Simulation summary

[LDA] hexavanadium tridecaoxide (C2/m), -1.5% biaxial strain in the (001) plane: net spin moment = 0.19 μB/atom
[r²SCAN] NbV2MoS6 (R3) (remark: doubtful: it relaxed to a cell whose proportions differ from the given one's by over 8%): net spin moment = 0.46 μB/atom
[PBE] RuFe2Pt intermetallic (P4/mmm): net spin moment = 0.00 μB/atom
[PBEsol] FeCoNi intermetallic (P3m1): net spin moment = 1.55 μB/atom [measured: Fe0.333Co0.333Ni0.333 (alloy, Fm-3m): saturation moment per atom = 1.702 μB (5 K, SQUID magnetometry)]
[SCAN] CeAg2Ga2 (I4/mmm): net spin moment = 0.19 μB/atom
[PBE] vanadium platinum silicide V3PtSi4 (Pm): net spin moment = 0.12 μB/atom
[r²SCAN] iron(III) oxyfluoride (Pmn2_1), -3.6% biaxial strain in the (001) plane, other dimensions held: net spin moment = 0.00 μB/atom
[PBE] nickel gallium germanide Ni13Ga8Ge (C2/m): net spin moment = 0.00 μB/atom
[r²SCAN] potassium manganese oxide K2Mn6O13 (C2/m): net spin moment = 0.86 μB/atom
[r²SCAN] silver nickel manganese oxide AgNiMnO4 (Imma): net spin moment = 0.57 μB/atom
[PBE] C14 NbFe2, +2% biaxial strain in the (0001) plane, other dimensions held: net spin moment = 0.89 μB/atom
[PBE] Co6NiAg6Si2 (Fd-3m): net spin moment = 0.00 μB/atom